Calculated properties

| formula | space group | theory | remark | result | experimental value |
|---|---|---|---|---|---|
| Ge2MoN4 | P63 | r2SCAN | - | volume 16.5 Å3/atom | - |
| SrMo2O5 | Cm | r2SCAN | - | volume 12.0 Å3/atom | - |
| InAg2Ge | P2_1/m | r2SCAN | - | ρ 8.27 g/cc; energy relative to competing phases 35 meV/atom; cohesive energy Ec 3.01 eV/atom; electronic DOS g(EF) 0.24 per eV per atom | - |
| LiFeSO4F | C2/c | r²SCAN+U | - | net spin moment 0.00 Bohr magnetons per atom | - |
| Ga3Pd4Mn5 | P4/mmm | r2SCAN | - | E_form -0.43 eV/atom | - |
| Gd3O4 | P-31m | r2SCAN | - | E_form -3.49 eV/atom | - |
| Cr4CoAl3 | P4/mmm | r2SCAN | - | net spin moment 0.00 Bohr magnetons per atom | - |
| V2ZrO5 | Pnma | r²SCAN+U | - | net spin moment 0.00 Bohr magnetons per atom | - |
| MgCuOF2 | P1 | r2SCAN | - | max. atomic moment 0.62 Bohr magnetons; Js 0.00 T; magnitude of the spin polarization at the Fermi level 32 % | - |
| CaAgCu2Co2Ge2O12 | Pnnn | r2SCAN | - | E_form -1.37 eV/atom | - |
| CuFeC | C2/m | r2SCAN | - | max. atomic moment 2.83 Bohr magnetons; magnitude of the spin polarization at the Fermi level 40 % | - |
| NaSr2Mn2As3 | Cmcm | r2SCAN | - | max. atomic moment 4.06 Bohr magnetons; Js 0.00 T; energy of the lowest non-ferromagnetic order relative to the ferromagnetic state -235.8 meV per magnetic atom | - |
| ScNi2 | Fd-3m | r2SCAN | - | E_form -0.49 eV/atom | formation enthalpy -129 kJ/mol (give or take 0.024, by direct synthesis calorimetry) |
| Al2GeSb2 | I4_1md | r²SCAN+rVV10 | - | net spin moment 0.00 Bohr magnetons per atom | - |
| MoSnSe5 | Pca2_1 | r²SCAN+rVV10 | - | net spin moment 0.00 Bohr magnetons per atom | - |
| Li2Ca2NdYF12 | P3 | r²SCAN0 | 4f levels left out | computed band gap with SOC 11.69 eV | - |